| crystal | space group | system | method | remark | electron affinity χ [eV] | experiment |
|---|---|---|---|---|---|---|
| InAl4PAs4 | Cm | (010) surface, 6.1 Å film | DFT (PBEsol) | - | 5.03 | - |
| Cu2Tl2GeTe4(110) | Fmm2 | 8.3 Å film | HSE06 hybrid DFT | - | 4.02 | - |
| SnHf2S6 | - | sheet | HISS | - | 5.60 | - |
| GaMgNO(100) | Pca2_1 | 14.0 Å film | r2SCAN meta-GGA | - | 3.03 | - |
| GeS(11-20) | R3m | 7.5 Å film | PBEsol+SOC | - | 4.04 | GeS (Pnma): electron affinity 4.11 eV (photoemission ionisation energy minus band gap) |
| In5NP2As2 | Cm | (010) surface, 4.1 Å film | HISS | - | 3.38 | - |
| Cd2MgSSe2(010) | Imm2 | 12.6 Å film | DFT (PBEsol) | - | 4.38 | - |
| WSTe | - | sheet | optB86b-vdW | - | 3.88 | - |
| Na3Ba3PBi2(10-10) | P-62m | 21.7 Å film | DFT (PBEsol) | - | 2.65 | - |
| Hf2CN4(11-20) | P-3m1 | 7.0 Å film | r2SCAN meta-GGA | - | 2.72 | - |
| HfMoO4 | I41/amd | (110) surface, 3.5 Å film | r2SCAN meta-GGA | - | 2.78 | - |
| Sn3Se2S4 | P-1 | sheet, 2 layers | SCAN | - | 5.22 | - |
| SnPbS2(010) | Pmmn | 11.7 Å film | HSE06 hybrid DFT | - | 3.01 | - |
| CdVI4 | C2/m | sheet, 2 layers | DFT-LDA | - | 4.43 | - |
| corundum-type In2O3(11-20) | - | 8.3 Å film | HISS | - | 5.24 | In2O3 (Ia-3): electron affinity 4.45 eV |
| CoO8Cl2 | R-3 | sheet, 2 layers | r2SCAN meta-GGA | - | 5.95 | - |
| Mo2ZrSe4Te2 | Cm | sheet, 1 layer | HSEsol | doubtful | 4.94 | - |
| AgIn2AsSe2 | I-4m2 | (100) surface, 4.3 Å film | WC | - | 4.32 | - |
| BaCuSbSe3 | P21/m | (010) surface, 6.2 Å film | HISS | - | 3.34 | - |
| zinc blende LiCl(110) | - | 7.7 Å film | DFT (PBEsol) | - | 1.71 | - |
| alpha-Rb2Te(110) | - | 9.4 Å film | BEEF-vdW | - | 2.14 | Rb2Te (phase not stated): electron affinity 0.5 eV |
| Rb2TeBr4I2 | I4/m | (101) surface, 6.4 Å film | DFT (PBEsol) | - | 3.97 | - |
| Al3LaO6(001) | C2/c | 8.2 Å film | r2SCAN+D3(BJ)-ATM | - | 2.34 | - |
| CrSCl | Pmmn | sheet, 2 layers | HLE17 | - | 8.34 | - |